B19 PtTi (Pmma, orthorhombic) | BEEF-vdW | unit-cell edge length a: 4.647 Å | lattice parameter b: 2.787 Å | unit cell dimension c: 4.888 Å [experiment: a = 4.59 Å (powder, X-ray diffraction, on the paper's own axes)]
Zn$_2$MoO$_7$Se (P2$_1$, monoclinic) | vdW-DF-cx | cell volume per atom: 13.8 A^3/atom [experiment: volume 13.87 Å³/atom (293 K, diffraction)]
V4O7 (P-1) | BLYP | cell volume per atom: 10.5 A^3/atom [experiment: volume 9.82 Å³/atom (diffraction)]
Cu$_3$Ba$_4$Ge$_{20}$ (Pm$\bar{3}$n, cubic) | PBE | cell volume per atom: 23.4 A^3/atom [experiment: volume 22.53 Å³/atom (diffraction)]
Bi2Fe4O9 (Pbam) | revTPSS | cell volume per atom: 13.5 A^3/atom [experiment: volume 13.34 Å³/atom (diffraction)]
AlAs, lattice parameters and atomic positions from r2SCAN+rVV10 | r2SCAN (remark: of the electrons alone, at long wavelengths) | refraction index: 2.86 | optical birefringence: 0.000 [experiment: refractive index 3.2 (sphalerite, at 540 nm)]
cubic ZrO2 (Fm-3m) | revTPSS | E$_f$: -3.43 eV atom⁻¹ [experiment: ZrO2 (phase not stated): formation enthalpy -1080 kJ/mol (298 K)]
VCu$_2$RbS$_4$ (Ama2, orthorhombic) | r2SCAN+D4 | unit-cell edge length a: 7.331 Å | lattice parameter b: 18.199 Å | unit cell dimension c: 5.370 Å [experiment: a = 7.382, b = 18.187, c = 5.413 Å (293 K, diffraction, on the paper's own axes)]
tetragonal SrC$_2$ | vdW-DF-cx | E$_f$: -0.03 eV atom⁻¹ [experiment: formation enthalpy -84.5 kJ/mol (tetragonal, 298 K)]
γ′-Fe$_4$N | PBE0 | cell volume per atom: 11.3 A^3/atom [experiment: Fe4N (P-43m): volume 10.89 Å³/atom (diffraction)]
zircon-type VTbO$_4$ | vdW-DF-cx (remark: 4f levels left out) | theoretical E$_g$^dir: 2.93 eV
B19 TiPd (Pmma) | PBEsol | unit cell dimension c: 4.837 Å [experiment: c = 4.89 Å (powder, X-ray diffraction, on the paper's own axes)]
Sn$_4$As$_3$ (R$\bar{3}$m, rhombohedral) | rev-vdW-DF2 | cell volume per atom: 25.6 A^3/atom [experiment: volume 24.76 Å³/atom (diffraction)]
sillenite Bi$_{12}$GeO$_{20}$ | SCAN | shear modulus (isotropic average): 34.4 GPa | Young's modulus (isotropic average): 87.5 GPa | polycrystalline Poisson's ratio ν: 0.270 | elastic stiffness constant C$_{11}$: 129 GPa | elastic stiffness constant C$_{12}$: 30.7 GPa | elastic stiffness constant C$_{13}$: 30.7 GPa [experiment: shear modulus 34.95 GPa (cubic, single crystal, 295 K, Hill average of single-crystal constants, adiabatic, resonance), Young's modulus 82 GPa, Poisson's ratio 0.28, C11 128 GPa (single crystal, 300 K), C12 30.5 GPa (single crystal, constant electric field)]
WLi$_2$O$_4$ (R$\bar{3}$, rhombohedral) | HSE06+D3 | cell volume per atom: 13.1 A^3/atom [experiment: volume 13.61 Å³/atom (diffraction)]
GdPd (Cmcm) | r2SCAN+D3 | E$_f$: -0.84 eV atom⁻¹ [experiment: formation enthalpy -165.2 kJ/mol (powder, direct synthesis calorimetry)]
Re$_2$O$_7$ (P2$_1$2$_1$2$_1$, orthorhombic) | HSE06, corrected for spin-orbit coupling (remark: it relaxed far from the starting structure) | E$_f$: -1.43 eV atom⁻¹ [experiment: formation enthalpy -1243 kJ/mol, or -1.431 eV/atom (298 K)]
chalcopyrite GaLiTe$_2$ | revPBE+D3 | cell volume per atom: 28.3 A^3/atom
InNaSe$_2$ (R$\bar{3}$m, rhombohedral) | HSE06 | E$_f$: -0.93 eV atom⁻¹
senarmontite (Sb$_2$O$_3$), lattice parameters and atomic positions from r2SCAN+rVV10 | diffusion Monte Carlo | cohesive energy E$_{coh}$: 4.12 eV atom⁻¹ [experiment: Sb2O3 (phase not stated): cohesive energy 4.14 eV per atom (heats of formation)]
K$_3$B$_6$O$_{10}$Cl (R3m, rhombohedral) | SCAN | E$_f$: -2.59 eV atom⁻¹
FeNbSb half-Heusler | vdW-DF2 | unit-cell edge length a: 6.105 Å [experiment: a = 5.956 Å (300 K, powder XRD)]
FeKO$_2$ (Pbca, orthorhombic) | PBE+D3 | E$_f$: -1.57 eV atom⁻¹ [experiment: formation enthalpy -691 kJ/mol (298 K, thermochemical tables)]
ZnDyCsTe$_3$ (Cmcm, orthorhombic) | r2SCAN+rVV10 | unit-cell edge length a: 4.376 Å | lattice parameter b: 16.740 Å | unit cell dimension c: 11.604 Å [experiment: a = 4.384, b = 16.709, c = 11.619 Å (153 K, diffraction, on the paper's own axes)]
wolframite InTaO4 (P2/c) | BLYP | elastic stiffness constant C$_{33}$: 272 GPa | elastic stiffness constant C$_{44}$: 72.6 GPa | elastic stiffness constant C$_{66}$: 54.6 GPa
alpha-SnS (Pnma) | revPBE+D3 | static dielectric constant: 48.5 [experiment: static permittivity 32 (orthorhombic, distorted NaCl)]
spinel Sn$_3$N$_4$ (Fd$\bar{3}$m, cubic), geometry: r2SCAN | QSGW with the vertex | theoretical band gap: 1.92 eV [experiment: band gap 1.55 eV (γ, spinel)]
AuSrSi$_3$ (I4mm, tetragonal) | optB86b-vdW | unit-cell edge length a: 4.444 Å | unit cell dimension c: 9.848 Å [experiment: a = 4.409, c = 9.947 Å]
UAs$_2$ (P4/nmm, tetragonal) | r2SCAN | cohesive energy E$_{coh}$: 4.62 eV atom⁻¹
rock-salt PbSe (Fm-3m), on the r2SCAN+rVV10 structure | QSGW with the vertex | theoretical E$_g$^dir: 0.89 eV [experiment: smallest direct gap 0.29 eV (rocksalt, 300 K, direct)]
PbAg$_7$P$_3$S$_{12}$ (P2$_1$/c, monoclinic) | vdW-DF2 (remark: it relaxed far from the starting structure) | theoretical E$_g$^dir: 1.46 eV
beta-Mo$_2$Bi$_2$O$_9$ | HSE06+D3 (remark: D3 may have made this false) | static dielectric constant: 31.5 [experiment: static permittivity 38 (ceramic, at microwave frequency)]